SevenNet-l3i5 (machine-learned potential) gives Ni2Cu2N [P4/mmm] (under uniaxial strain of -0.8% in the [110] direction) a volume of 10.8 Å3/atom. CHGNet 0.3.0 (machine-learned potential) predicts that LiSi [Immm] has a volume of 20.1 Å3/atom. As measured, LiSi (I41/a) has a volume of 15.70 Å³/atom (293 K, diffraction). GGA-PBE predicts that a 2D sheet of WMoS4 (uniaxial strain of +1.5% in the sheet plane, transverse to the shortest primitive vector, no Poisson relaxation) has a valence band maximum below the vacuum level of 5.84 eV. GGA-PBE predicts that Zn4CdSeTe4 [P4mm] has a calculated band gap of 0.00 eV. DFT-LDA predicts that Fe2CoNi [P4/mmm] (uniaxial ε_[001] = +1%, ε⊥ = 0) has a net magnetic moment μ of 1.91 μ_B/atom. r²SCAN+D4 predicts that Zn2NI [P3m1] has a me* of 0.11 m0. GGA-PBEsol predicts that Cu2InAlO4 [C2/m] ((010) plane strained biaxially by +1%) has a me* of 0.49 m0. RPBE gives CsCl-type LaHg a N(E) within ~0.2 eV of EF of 1.512 states/eV per atom and an average Fermi velocity of 2.874 10⁵ m/s. r2SCAN meta-GGA predicts that In2Ga3P5 [C2] has an orientationally averaged effective hole mass (harmonic average) of 0.214 m0. PET-MAD-S 1.6 (machine-learned potential) gives PdNi7Ge4Si4 [Pm] (+1.6% uniaxial strain along [001]) a volume of 13.1 Å3/atom. PET-MAD-S 1.6 (machine-learned potential) predicts that AlGaN2 [P3m1] has a volume of 10.9 Å3/atom. GGA-PBE gives CaTiO2Te [P3m1] a N(E) within ~0.2 eV of EF of 0.244 states/eV per atom.